Computed values

| Crystal | Space group | Case | Functional | Heat of formation [eV/atom] | measured |
|---|---|---|---|---|---|
| Bi₃Sn₃W₂₃ | P4/nmm, No. 129 | - | r2SCAN+rVV10 | 0.04 | - |
| V₂O₅ | P4/n, No. 85 | - | r2SCAN+D4 | -2.51 | V2O5 (Pmmn): formation enthalpy -1600 kJ/mol (298 K) |
| WTaB | P3m1, No. 156 | - | r2SCAN | -0.34 | - |
| NbAs | Pmmn | - | PBEsol | -0.73 | - |
| γ-TiAl | P4/mmm | - | r2SCAN | -0.44 | formation enthalpy -72.7 kJ/mol, or -0.377 eV per atom |
| Mo₂BeN₄ | P6₃/mmc, No. 194 | - | r2SCAN | -0.37 | - |
| Ba4HfO6 | R-3c | - | r2SCAN | -3.14 | - |
| Cu₃O₄ | C2/m, No. 12 | - | r2SCAN+U | -0.57 | - |
| HfMo2O8 | C222 | - | HSE06 | -2.28 | - |
| AlVO4 | P-1 | - | r2SCAN | -2.86 | - |
| Ru₂Ba₅O₉Cl₂ | P6₃/mmc, No. 194 | - | r2SCAN+rVV10 | -2.46 | - |
| Hf₂Sc₂N₃F₂ | R-3m, No. 166 | - | r2SCAN | -2.60 | - |
| Ag2Nb2MoO8F2 | Aem2 | - | r2SCAN+rVV10 | -2.22 | - |
| Hf₂MgCaN₄ | P2/c, No. 13 | - | r2SCAN | -1.68 | - |
| RaBa12O6(O2)7 | I4/mmm | - | r2SCAN | -2.31 | - |
| WY₂O₆ | P2₁2₁2₁, No. 19 | - | HSE06 | -3.13 | WY2O6 (P2/c): formation enthalpy -2929 kJ/mol |
| K₂ZrO₄ | P-1, No. 2 | spin polarisation off | r2SCAN | -2.33 | - |
| TlZr₂B₃ | P-6m2, No. 187 | - | r2SCAN | -0.79 | - |
| Na₂SnS₆H₆ | R-3, No. 148 | - | r2SCAN+rVV10 | -0.50 | - |
| Th₄Ge₃Bi | Pmmm, No. 47 | - | r2SCAN+rVV10 | -0.87 | - |
| CdNi₄La | F-43m, No. 216 | - | r2SCAN | -0.22 | - |
| Pd₆La₂Si | Fm-3m, No. 225 | - | r2SCAN | -0.88 | - |
| monoclinic WO2 | P21/c | - | r2SCAN+U | -1.95 | formation enthalpy -589.5 kJ/mol (monoclinic, 298 K) |
| Cu2GaAlO4 | Pc | - | HSE06 | -1.67 | - |